First-principles data

Within TPSS, monoclinic Sn2NiPdAg4 (space group Pm, No. 6) is found to have a density of states within about 0.2 eV of the Fermi level of 0.426 states/eV per atom.
Within rev-vdW-DF2, rhombohedral Co3Na2F8 (space group R-3m, No. 166) is found to have a net moment of 0.69 μB/atom.
CsCl-type InRh (space group Pm-3m) was studied in PET-OMat-S (machine-learned potential) (remark: without LO-TO splitting), where its top optical phonon equals 164 cm-1.
monoclinic Sn4Ni3 (space group C2/m, No. 12) was studied in revPBE, where its calculated band gap equals 0.00 eV. In experiments on Sn4Ni3 (C2/m), the band gap is 0 eV (metallic, no gap).
trigonal ordered In0.5Ga0.5P (space group P3m1, No. 156) ((0001) plane strained biaxially by +0.8%) was studied in GW (G0W0 from PBE), where its calculated smallest direct gap equals 1.176 eV. Experimentally, unstrained In0.5Ga0.5P (alloy, F-43m) has a band gap of 1.9 eV (298 K, direct, random alloy (disordered Ga/In)).
cubic Pb3Y (space group Pm-3m, No. 221) was studied in PBEsol (remark: doubtful), where its mean Fermi velocity equals 6.124 10⁵ m/s.
Ge3Si7 (space group Cm) (-0.8% uniaxial strain along [010]) was studied in GFN1-xTB (tight binding), where its energy relative to the unstrained cell equals 0.541 meV/atom and its uniaxial stress, positive in tension equals -0.954 GPa.
B3 magnesium telluride was studied in r²SCAN+D4, where its Poisson's ratio (Hill average) equals 0.344, its longitudinal speed of sound in a polycrystal equals 3.877 km/s, its transverse speed of sound in a polycrystal equals 1.893 km/s and its elastic Debye temperature equals 196.7 K.
Within optB88-vdW, BN (space group P63/mmc) (+3.6% biaxial strain in the (0001) plane) is found to have an energy relative to the unstrained cell of 71.05 meV/atom and a mean in-plane stress, positive in tension of 32.54 GPa.
tetragonal ZnSnSeTe (space group P4/mmm, No. 123) was studied in PET-MAD-S 1.6 (machine-learned potential), where its energy of formation equals -0.31 eV/atom.
hexagonal NiBNP (space group P-6m2, No. 187) was studied in rev-vdW-DF2, where its density equals 3.472 g/cm³, its mean distance to the nearest neighbour equals 1.818 Å, its lattice constant a equals 3.148 Å, its lattice constant c equals 6.378 Å and its mean distance from the Ni site to its 3 nearest neighbours equals 1.818 Å.
trigonal In2BAs3 (space group P3m1, No. 156) ((0001) plane strained biaxially by +3%) was studied in PBE, where its lattice constant a equals 4.190 Å, its lattice constant c equals 10.02 Å, its density equals 5.069 g/cm³, its mean distance to the nearest neighbour equals 2.415 Å, its shortest distance from In to its first shell of neighbours equals 2.627 Å and its longest distance from In to its first shell of neighbours equals 2.668 Å.
Within rVV10, trigonal MoVI6 (space group P-31m, No. 162) is found to have a density of states within about 0.2 eV of the Fermi level of 0.566 states/eV per atom, a spin polarisation near the Fermi level of 67.56 % and a largest spin moment on one atom of 1.798 μB.
Within optB88-vdW, tetragonal niobium monophosphide (NbP) (space group I4_1md, No. 109) (under 7.5 GPa) is found to have a volume of 15.6 Å³/atom.
Within MACE-MPA-0 (machine-learned potential), trigonal ZrNbSiO6 (space group P3m1, No. 156) is found to have an energy of formation of -2.55 eV/atom.
Zn2SSe (space group R3m) was studied in HSE06@PBE, where its calculated smallest direct gap equals 2.578 eV.
cubic TiGe (space group Fm-3m, No. 225) was studied in r²SCAN, where its density of states within about 0.2 eV of the Fermi level equals 0.254 states/eV per atom and its mean Fermi velocity equals 3.996 10⁵ m/s.
orthorhombic V3GeTe5Se (space group Fmm2, No. 42) was studied in PET-MAD-S 1.6 (machine-learned potential), where its lowest optical phonon at the zone centre (negative if imaginary) equals 67.94 cm⁻¹.
rhombohedral TiSnPb2O6 (space group R3m, No. 160) was studied in PBEsol, where its density equals 8.674 g/cm³, its mean distance to the nearest neighbour equals 2.068 Å, its lattice constant a equals 5.665 Å, its lattice constant c equals 13.99 Å and its mean distance from the Sn site to its 6 nearest neighbours equals 2.060 Å.
Within SevenNet-0+D3(BJ) (machine-learned potential), monoclinic PtHfSe4 (space group P2/m, No. 10) ((100) plane strained biaxially by +1.2%) is found to have a volume of 21.9 Å³/atom.
MgZnSi2As4 (space group I-4) was studied in r²SCAN, where its lattice constant a equals 5.741 Å, its lattice constant c equals 10.89 Å, its density equals 4.121 g/cm³, its mean distance to the nearest neighbour equals 2.403 Å, its shortest distance from Si to its first shell of neighbours equals 2.359 Å and its longest distance from Si to its first shell of neighbours equals 2.371 Å.
orthorhombic diruthenium phosphide (Ru2P) (space group Pnma, No. 62) ((001) plane strained biaxially by -0.5%) was studied in PBEsol, where its lattice constant a equals 5.796 Å, its lattice constant b equals 3.817 Å, its lattice constant c equals 6.970 Å, its density equals 10.04 g/cm³, its mean distance to the nearest neighbour equals 2.275 Å and its shortest distance from Ru to its first shell of neighbours equals 2.261 Å. When Ru2P (Pnma) is measured, a = 5.902, b = 3.859, c = 6.896 Å (diffraction, on the paper's own axes). When unstrained Ru2P (Pnma) is measured, the density is 9.855 g/cm³ (x-ray).
rhombohedral ordered Hf0.5Zr0.25Ti0.25O2 (space group R3m, No. 160) (under 4 GPa) was studied in r²SCAN, where its change in volume equals -1.449 %.
orthorhombic WHfO5 (space group Pmn2_1, No. 31) (under 4 GPa) was studied in PBE, where its mean electron mass equals 0.71 m_e.
Ba2NiMoSe6 (space group Fm-3m) (at 1.5 GPa) was studied in PBEsol, where its density of states within about 0.2 eV of the Fermi level equals 0.820 states/eV per atom.
K4ZnP2 (space group R-3m) (+4.5% biaxial strain in the (0001) plane, other dimensions held) was studied in PBEsol, where its mean distance to the nearest neighbour equals 2.850 Å, its shortest distance from Zn to its first shell of neighbours equals 2.204 Å and its longest distance from Zn to its first shell of neighbours equals 2.204 Å.
orthorhombic Ti3TaSi4 (space group Pmmm, No. 47) (+0.8% axial strain in the [100] direction) was studied in PBEsol, where its volume equals 14.5 Å³/atom.
Within PBEsol, rhombohedral PbGe4Se3Te2 (space group R3m, No. 160) is found to have a volume of 24.7 Å³/atom.
thortveitite-type Mg2As2O7 (space group C2/m) (+2% biaxial strain in the (001) plane) was studied in GW (G0W0 from PBE), where its calculated smallest direct gap equals 5.498 eV.
Within PET-OMat-S (machine-learned potential), orthorhombic Mo2WZrSi4 (space group Pmm2, No. 25) (remark: without LO-TO splitting) is found to have a top optical phonon of 421 cm-1.
Within r²SCAN+D3(BJ), orthorhombic ordered Mg0.4Zn0.6O (space group Imm2, No. 44) is found to have a calculated band gap of 2.11 eV. Experimentally, Mg0.4Zn0.6O (alloy, wurtzite, P63mc) has an optical gap of 4.35 eV (film, 298 K, direct-gap plot, excitonic edge, barrier layer, optical transmittance).
Within PBE, tetragonal PtCo5Ti4 (space group P4/mmm, No. 123) ((001) plane strained biaxially by +3%) is found to have a lattice constant a of 3.117 Å, a lattice constant c of 13.92 Å, a density of 8.360 g/cm³, a mean distance to the nearest neighbour of 2.535 Å, a shortest distance from Pt to its first shell of neighbours of 2.638 Å and a longest distance from Pt to its first shell of neighbours of 3.117 Å.